Simulation summary

At the PBE level, Y3GaI3 in P-31m shows a volume per atom of 37.4 Å3/atom. According to HSE06, Ba3Lu4O9 in R32 has a volume per atom of 16.2 Å3/atom. In the lab, Ba3Lu4O9 (R3) shows a volume of 16.24 Å³/atom (diffraction). According to r2SCAN+rVV10, BaGa2SnS6 in P1 has a volume per atom of 24.1 Å3/atom. At the r2SCAN+rVV10 level, CsAu3Tl2As2 in R-3m, rhombohedral shows a volume per atom of 27.1 Å3/atom. At the PBE level, HgCdSe2 in I-42d shows a volume per atom of 30.2 Å3/atom. According to HSE06, RbAuI2 in I4/mcm, tetragonal has a volume per atom of 45.4 Å3/atom. According to r2SCAN+rVV10, CaCO3 in P-1 (no spin) has a volume per atom of 11.7 Å3/atom. In the lab, CaCO3 (P-1) shows a volume of 12.03 Å³/atom (295 K, diffraction). According to r2SCAN, KYbMn2O6 in Cmmm, orthorhombic has a volume per atom of 10.4 Å3/atom. At the r2SCAN level, LiAc(SO4)2 in P-3m1, trigonal shows a volume per atom of 13.4 Å3/atom. According to r2SCAN+rVV10, ZnSi(OH)6 in R3, rhombohedral has a volume per atom of 6.9 Å3/atom. According to r2SCAN, CsCa(OH)3 in P63/m, hexagonal has a volume per atom of 13.7 Å3/atom. According to r2SCAN, CaFe6P4 in Amm2, orthorhombic has a volume per atom of 12.6 Å3/atom.